Computed values

[DFT (PBEsol)] cadmium titanium antimonide (CdTiSb2) (space group R3m, rhombohedral): V/N = 26 Å3/atom
[PET-MAD-S 1.6 (machine-learned potential)] D022 zirconium trialuminide: V/N = 17 Å3/atom
[WC] PbHgSSe (space group P-6m2, hexagonal): density of states within about 0.2 eV of the Fermi energy = 0.199 states/eV per atom
[HSE06@PBE] monoclinic tungsten trioxide (space group P2_1/c, monoclinic), uniaxially strained by +2% along [010]: computed band gap = 3.0 eV [measured: unstrained WO3 (P21/c): band gap = 2.7 eV]
[PET-OMat-S (machine-learned potential)] ZrWSiN (space group R3m, rhombohedral): lowest optical-branch frequency at the BZ center (negative for an imaginary mode) = 115.8 1/cm
[DFT (PBE)] zinc-blende gallium nitride (space group F-43m, cubic), (110) biaxial strain, ε = -2.4%: V/N = 11 Å3/atom [measured: unstrained GaN (P63mc): volume = 11.52 Å³/atom (diffraction)]
[DFT (PBE)] SrCdOTe (space group Cmcm, orthorhombic): hole effective mass mh* harmonically averaged over directions = 0.164 m_e
[LDA (VWN)] HfTi4Se10 (space group P-3m1), at 3 GPa: density of states within about 0.4 eV of the Fermi energy = 0.316 states/eV per atom
[DFT (r2SCAN)] kesterite-type CZTS, (001) biaxial strain, ε = +3%: computed minimum vertical band gap = 0.378 eV
[DFT (PBE)] intermetallic Fe5Co2 (space group Fmmm, orthorhombic), (001) biaxial strain, ε = -2.4%: largest Fe–ligand distance in the first coordination shell = 2.481 Å, relative change in the (001) interplanar spacing = 1.601 %
[DFT (LDA)] Li2SrGeS4 (space group I-42m, tetragonal), (001) biaxial strain, ε = -1.6%: εs = 9
[MACE-MPA-0 (machine-learned potential)] intermetallic MnCoPtNi9 (space group P4mm, tetragonal): formation energy per atom = -0.1 eV/atom
[DFT (PBE)] hafnium tungsten oxide (HfWO4) (space group Pc, monoclinic), (010) biaxial strain, ε = +0.8%: largest Hf–ligand distance in the first coordination shell = 2.194 Å, relative change in the (010) interplanar spacing = -0.730 %
[DFT (PBEsol)] intermetallic CoNi2Cu (space group P2/m, monoclinic): density of states within about 0.2 eV of the Fermi energy = 1.322 states/eV per atom, avg. Fermi velocity vF = 2.349 10⁵ m/s, spin polarisation near the Fermi level = -71.95 %, highest spin moment of any atom = 1.621 μB, ħω_p (directional average) = 6.027 eV, directionally averaged resistivity–mean free path product = 5.859 10⁻¹⁶ Ω m²
[DFT (PBEsol)] lanthanum scandium iron oxide (La2ScFeO6) (space group P4/mmm, tetragonal), using the La2ScAlO6 cell parameters: net magnetic moment μ = 0.2 Bohr magnetons per atom
[MACE-MPA-0+D3(BJ) (machine-learned potential)] indium gallium aluminum oxide (InGa2AlO6) (space group Cm, monoclinic): V/N = 11 Å3/atom
[DFT (PBE)] manganese phosphorus trisulfide (MnPS3) (space group C2/m, monoclinic): highest spin moment of any atom = 4.084 μB [measured: ordered moment = 4.43 μB (monoclinic layered, antiferromagnetic, for Mn, neutron powder diffraction)]
[PET-MAD-S 1.6 (machine-learned potential)] titanium platinum silicide (TiPtSi) (space group F-43m, cubic): formation energy per atom = -1.0 eV/atom
[EAM (force field)] intermetallic Co2PdPtNi2 (space group P3m1, trigonal), uniaxially strained by +1.6% along [0001]: strain energy per atom = 2.016 meV per atom, uniaxial stress (+ tensile, − compressive) = 3.261 GPa
[DFT (PBE)] ordered Hf0.5Zr0.5Se2 (space group P4/mmm, tetragonal): V/N = 24 Å3/atom
[rev-vdW-DF2] Ge3SSe5 (space group P3m1, trigonal): density of states within about 0.2 eV of the Fermi energy = 0.262 states/eV per atom
[DFT (PBE)] Ge5C (space group Imm2, orthorhombic): volumetric mass density = 5.332 g/cm³, average distance from each atom to its closest neighbor = 2.187 Å, lattice parameter along the a axis = 3.787 Å, unit-cell edge length b = 11.41 Å, unit-cell parameter c = 5.405 Å, average C-site bond length (4 nearest neighbors) = 2.098 Å
[PET-OMat-S (machine-learned potential)] In3Ga3Al2N8 (space group P3m1): formation energy per atom = -0.5 eV/atom
[DFT (PBEsol)] titanium dioxide (TiO2) (space group P3_221, trigonal): mean electronic dielectric constant ε∞ = 3.664, polarization-averaged long-wavelength refractive index = 1.914, signed birefringence (nε − nω) = 0.036, lowest optical-branch frequency at the BZ center (negative for an imaginary mode) = 22.62 1/cm [measured: TiO2 (anatase, I41/amd): refractive index = 2.5612 (at 589.3 nm); TiO2 (rutile, P42/mnm): electronic permittivity = 7.37 (weighted mean over directions), size of the birefringence = 0.275 (at 589 nm)]